DFT results

| crystal | symmetry | system | method | remark | net spin moment [μB per atom] | experiment |
|---|---|---|---|---|---|---|
| NaRuO3 | R-3c | - | DFT-r2SCAN | not the ground state; doubtful | 0.4 | - |
| Cs3FeS4 | I4/mmm | - | DFT-PBEsol | not the ground state | 0.5 | - |
| vanadium dioxide | Pnma | - | DFT-PBEsol | - | 0.3 | - |
| CoBiO3 | Pm-3m | - | DFT-HSE06 | - | 0.0 | - |
| Ti3VO8 | Immm | ε_biax = -0.75% in the (100) plane | DFT-HSE06 | - | 0.1 | - |
| Mn2FeAs | F-43m | - | BEEF-vdW | doubtful | 0.8 | - |
| Ta3MoCo2Cu2 | P4mm | - | PBEsol+SOC | - | 0.2 | - |
| Na2ScTiO4 | P2/m | - | DFT-HSE06 | - | 0.1 | - |
| Fe3MnNi12 | P4/mmm | - | r2SCAN+rVV10 | - | 1.3 | - |
| Fe9Mo3Co2 | Amm2 | - | DFT-r2SCAN | doubtful | 1.8 | - |
| CoNi2Sn | P4/mmm | - | DFT-r2SCAN | - | 0.3 | - |
| ErLi2Au3 | P4/mmm | lattice fixed to that of LaLi2Au3 | DFT-HSE06 | doubtful: the run may have ended in a false, metastable or unconverged electronic or spin state | 0.4 | - |
| Co2In3 | P-3m1 | - | rMS-RPBEl | - | 0.4 | - |
| Np2Te5 | P42/nmc | +1.5% [110] uniaxial strain, lateral dimensions fixed | DFT-PBEsol | doubtful: the k-mesh, or the interpolation on it, may be too coarse | 0.9 | - |
| Ba4NiNbO8 | Cmmm | - | DFT-r2SCAN | - | 0.1 | - |
| Fe2Pt3Pd2 | C2/m | lattice fixed to that of Fe2Pt3Ni2 | DFT-PBEsol | - | 1.0 | - |
| Fe4Ir2GaSn | P-4m2 | - | LAK | - | 1.5 | - |
| Ag8Co | I4/mmm | - | DFT-r2SCAN | not the ground state | 0.2 | - |
| Fe2Au6Li | C2/m | on the lattice of Fe2Au6Cu | r2SCAN+SOC | - | 0.8 | - |
| Zn2VSe4 | I-4 | ε_biax = +2.4% in the (001) plane | WC | - | 0.1 | - |
| Ti4CoHg3 | P4/mmm | - | DFT-PBEsol | doubtful: it relaxed to a cell whose proportions differ from the given one's by over 8% | 0.2 | - |
| IrCo5 | P-62m | [1-100]–[0001] shear strain: +3.6% | LDA (VWN) | - | 1.2 | - |
| EuFCl | P4/nmm | under uniaxial strain of +2% in the [001] direction | DFT-PBEsol | - | 2.3 | - |
| MgMn2Cl6 | C2/m | - | rVV10 | not the ground state | 1.1 | - |
| Fe5Pt6Pd | Cmmm | FM | DFT-r2SCAN | - | 1.5 | - |
| Co7RhNi2 | P3m1 | - | MVS | - | 1.5 | - |
| RuCo8 | I4/mmm | - | DFT-PBEsol | - | 1.4 | - |
| B1 plutonium monoantimonide | - | - | DFT (LDA) | - | 2.5 | saturation moment per atom 0.34 μB (single crystal, 5 K, SQUID magnetization) |
| chromium monocarbide | Fm-3m | ε_biax = -3% in the (001) plane | WC | - | 0.0 | - |
| CoPt2Pd | P4/mmm | ferromagnetic alignment | WC | - | 0.7 | - |
| Co4AgTi5 | P4/mmm | - | DFT-PBEsol | doubtful | 0.3 | - |
| CrAl2S4 | P-1 | - | DFT-PBEsol | - | 0.0 | - |